Simulation summary

hybrid DFT (HSE06) gives Be5Te4Se in #119 a theoretical band gap Eg of 2.60 eV.
DFT (r2SCAN) gives NbTi4N5 in #12 a theoretical band gap Eg of 0.00 eV.
DD-r²SCANH with spin-orbit coupling predicts that Mo3V2O14 in #143 has a theoretical band gap Eg of 3.71 eV.
PBE0 predicts that TaLiCs2O4 in #223 has a theoretical band gap Eg of 4.30 eV.
DFT (r2SCAN) gives Be2Mo2C3 in #194 a theoretical band gap Eg of 0.00 eV.
hybrid DFT (HSE06) gives SnIn2CdP4 in #111 a theoretical band gap Eg of 1.02 eV.
r²SCAN+U predicts that TaNi2Ho3O9 in #14 (remark: 4f levels left out) has a theoretical band gap Eg of 3.18 eV.
hybrid DFT (HSE06) gives GaSiAsSe in #160 a theoretical band gap Eg of 1.27 eV.
TASK gives Pt2GeS6 in #162 a theoretical band gap Eg of 1.65 eV.
DFT (r2SCAN) predicts that LiSb3O8 in P21/c has a theoretical band gap Eg of 2.12 eV.
hybrid DFT (HSE06) predicts that Ga2CdSiN4 in #31 has a theoretical band gap Eg of 3.25 eV.
hybrid DFT (HSE06) predicts that Cu3TlS2 in #12 has a theoretical band gap Eg of 1.14 eV.
HSE06+D3 predicts that palladium disulfide (PdS2) in #164 has a theoretical band gap Eg of 0.00 eV. As measured, PdS2 (Pbca) has a band gap of 0.8 eV (powder, upper end of quoted experimental range 0.7-0.8 eV).
hybrid DFT (HSE06) predicts that BaCa2MgCd5AsP5 in P3m1 has a theoretical band gap Eg of 1.46 eV.
DFT (r2SCAN) gives V2TaLa3O12 in #15 a theoretical band gap Eg of 3.63 eV.
hybrid DFT (HSE06) gives HgMg2BiNa7TeO12 in #5 a theoretical band gap Eg of 2.68 eV.
vdW-DF-cx gives Mo3N2 in #194 a theoretical band gap Eg of 0.00 eV.
r²SCAN0 predicts that Tm10Zr4O23 in Amm2 (remark: 4f levels left out) has a theoretical band gap Eg of 6.37 eV.
hybrid DFT (HSE06) predicts that Fe2GeS4 in I-4 has a theoretical band gap Eg of 2.21 eV. Measurements on Fe2GeS4 (Pnma) find a band gap of 1.36 eV (direct).
hybrid DFT (HSE06) predicts that MoHg3O4 in #13 has a theoretical band gap Eg of 1.53 eV.
hybrid DFT (HSE06) predicts that SiC in Pbca has a theoretical band gap Eg of 3.36 eV. Experimentally, SiC (6H, P63mc) has a band gap of 3.03 eV (300 K).
hybrid DFT (HSE06) gives Ge3As2Te6 in #160 (remark: without spin-orbit coupling) a theoretical band gap Eg of 0.15 eV.
DFT (r2SCAN) predicts that Mo4TiCdCs2O16 in #2 has a theoretical band gap Eg of 2.94 eV.
hybrid DFT (HSE06) gives Zn4B6O13 in #217 a theoretical band gap Eg of 5.48 eV. When it is measured, the band gap is 5.82 eV (powder, absorption spectroscopy).